| formula | space group | measured | theory | remark | result |
|---|---|---|---|---|---|
| tetragonal lanthanum manganese oxide La2MnO4 | I4/mmm | - | r2SCAN | the magnetic order is undecided | highest magnetic moment on any atom 3.72 μB; saturation magnetization 0.00 T; spin polarization ratio at the Fermi energy (absolute value) 0.0 %; energy of the lowest non-ferromagnetic order relative to the ferromagnetic state -1 meV per magnetic atom |
| tetragonal magnesium manganese phosphide MgMn2P2 | P-4m2 | - | r2SCAN+rVV10 | - | highest magnetic moment on any atom 3.74 μB; saturation magnetization 0.00 T; energy of the lowest non-ferromagnetic order relative to the ferromagnetic state -540 meV per magnetic atom |
| triclinic vanadium technetium fluoride V3Tc2F15 | P-1 | - | r2SCAN+U | - | highest magnetic moment on any atom 2.09 μB; saturation magnetization 0.09 T; spin polarization ratio at the Fermi energy (absolute value) 100 %; energy of the lowest non-ferromagnetic order relative to the ferromagnetic state -82 meV per magnetic atom |
| rhombohedral calcium copper mercury fluoride CaCuHgF7 | R-3 | - | r2SCAN | - | highest magnetic moment on any atom 1.20 μB; saturation magnetization 0.00 T; energy of the lowest non-ferromagnetic order relative to the ferromagnetic state -2 meV per magnetic atom |
| ReB2-type MnB2 | P63/mmc | MnB2 (AlB2 type, P6/mmm): saturation moment per atom 0.0633 μB; MnB2 (P6/mmm): ordered moment 2.6 μB (for Mn, 77 K) | r2SCAN | - | highest magnetic moment on any atom 0.60 μB; saturation magnetization 0.00 T; spin polarization ratio at the Fermi energy (absolute value) 0.0 %; energy of the lowest non-ferromagnetic order relative to the ferromagnetic state -11 meV per magnetic atom |
| rhombohedral NaCr4O2N3 | R-3m | - | r2SCAN | - | highest magnetic moment on any atom 2.38 μB; saturation magnetization 0.00 T; energy of the lowest non-ferromagnetic order relative to the ferromagnetic state -191 meV per magnetic atom |
| monoclinic Na2GeRuO6 | C2/c | - | r2SCAN | - | highest magnetic moment on any atom 1.01 μB; saturation magnetization 0.00 T; energy of the lowest non-ferromagnetic order relative to the ferromagnetic state -2 meV per magnetic atom |
| tetragonal cesium potassium manganese hydride CsK2MnH6 | I4/mmm | - | r2SCAN | - | highest magnetic moment on any atom 1.60 μB; saturation magnetization 0.00 T; energy of the lowest non-ferromagnetic order relative to the ferromagnetic state -6 meV per magnetic atom |
| tetragonal cesium iron oxide CsFeO2 | I-42d | CsFeO2 (Pbca): ordered moment 3.9 μB (for Fe, neutron powder diffraction) | r2SCAN+rVV10 | - | highest magnetic moment on any atom 3.47 μB; saturation magnetization 0.00 T; energy of the lowest non-ferromagnetic order relative to the ferromagnetic state -495 meV per magnetic atom |
| orthorhombic K2Ni2TeO6 | Cmcm | - | r2SCAN+U | - | highest magnetic moment on any atom 1.70 μB; saturation magnetization 0.00 T; energy of the lowest non-ferromagnetic order relative to the ferromagnetic state -4 meV per magnetic atom |
| tetragonal cobalt phosphide Co9P | P4/m | - | PBE | - | highest magnetic moment on any atom 1.67 μB; saturation magnetization 1.43 T; spin polarization ratio at the Fermi energy (absolute value) 63 %; energy of the lowest non-ferromagnetic order relative to the ferromagnetic state 79 meV per magnetic atom |
| monoclinic nickel fluoride NiF4 | C2/m | - | r2SCAN | - | highest magnetic moment on any atom 2.11 μB; saturation magnetization 0.40 T |